How well do first-principles methods describe TbVO4 (I41/amd)?

### Bulk modulus
| source | value | notes |
|---|---|---|
| HSE06 | 138 GPa | calculated |
| RPA, on the r2SCAN structure | 141 GPa | calculated |
| r2SCAN+D4 | 145 GPa | calculated |
| HSEsol | 149 GPa | calculated |
| revPBE | 117 GPa | calculated |
| LDA | 155 GPa | calculated |
| PBE | 127 GPa | calculated |
| PBEsol | 140 GPa | calculated |
| HSE06+D3 | 149 GPa | calculated |
| vdW-DF2 | 124 GPa | calculated |
| BEEF-vdW | 119 GPa | calculated |
| PBE0 | 139 GPa | calculated |
| r²SCAN | 143 GPa | calculated |
| r2SCAN+D3 | 146 GPa | calculated |
| measured | 122 GPa | zircon, powder, 300 K, high-pressure synchrotron XRD |

### Lattice constant a
| source | value | notes |
|---|---|---|
| PBE | 7.228 Å | calculated |
| vdW-DF-cx | 7.152 Å | calculated |
| optB86b-vdW | 7.166 Å | calculated |
| LDA | 7.067 Å | calculated |
| PBEsol | 7.141 Å | calculated |
| HSE06 | 7.161 Å | calculated |
| PBE+D3 | 7.175 Å | calculated |
| r2SCAN+D3 | 7.135 Å | calculated |
| PBE0 | 7.159 Å | calculated |
| revPBE | 7.287 Å | calculated |
| RPBE | 7.309 Å | calculated |
| BLYP | 7.291 Å | calculated |
| r²SCAN | 7.155 Å | calculated |
| PBE+U | 7.227 Å | calculated |
| measured | 7.183 Å | tetragonal zircon, diffraction |
| measured | 7.177 Å | - |
| measured | 7.179 Å | zircon |

### Highest zone-center phonon (calculated without LO-TO splitting)
| source | value | notes |
|---|---|---|
| r²SCAN | 915 cm⁻¹ | calculated |
| measured | 885 cm⁻¹ | Raman |
| measured | 882 cm⁻¹ | Raman |

### C12
| source | value | notes |
|---|---|---|
| PBE | 43 GPa | calculated |
| PBEsol | 49.6 GPa | calculated |
| AM05 | 46 GPa | calculated |
| HSE06 | 45.4 GPa | calculated |
| LDA | 57 GPa | calculated |
| HSEsol | 50.5 GPa | calculated |
| RPBE | 36.5 GPa | calculated |
| r2SCAN+D4 | 50.1 GPa | calculated |
| r2SCAN+D3 | 50.6 GPa | calculated |
| r²SCAN | 48.9 GPa | calculated |
| LAK | 54 GPa | calculated |
| PBE0 | 45.7 GPa | calculated |
| r2SCANh | 49.2 GPa | calculated |
| vdW-DF3-opt2 | 49 GPa | calculated |
| measured | 55 GPa | - |

### C11
| source | value | notes |
|---|---|---|
| rVV10 | 248 GPa | calculated |
| vdW-DF2 | 229 GPa | calculated |
| B3LYP | 238 GPa | calculated |
| AM05 | 241 GPa | calculated |
| r²SCAN | 260 GPa | calculated |
| r2SCAN0 | 272 GPa | calculated |
| HSE06 | 248 GPa | calculated |
| PBE0 | 250 GPa | calculated |
| PBEsol | 254 GPa | calculated |
| vdW-DF3-opt2 | 255 GPa | calculated |
| r2SCAN+rVV10 | 272 GPa | calculated |
| RPBE | 198 GPa | calculated |
| optB88-vdW | 252 GPa | calculated |
| LDA | 282 GPa | calculated |
| measured | 240 GPa | - |

### C66
| source | value | notes |
|---|---|---|
| LDA | 15.6 GPa | calculated |
| PBE | 17.2 GPa | calculated |
| HSEsol | 17 GPa | calculated |
| RPBE | 18.1 GPa | calculated |
| vdW-DF-cx | 15.4 GPa | calculated |
| HSE06+D3 | 16.1 GPa | calculated |
| revPBE+D3 | 14.8 GPa | calculated |
| PBE0 | 17.7 GPa | calculated |
| HSE06 | 17.8 GPa | calculated |
| r²SCAN | 16.8 GPa | calculated |
| optB86b-vdW | 15.6 GPa | calculated |
| r2SCAN+rVV10 | 15.7 GPa | calculated |
| rVV10 | 15.7 GPa | calculated |
| PBEsol | 16 GPa | calculated |
| measured | 13.1 GPa | - |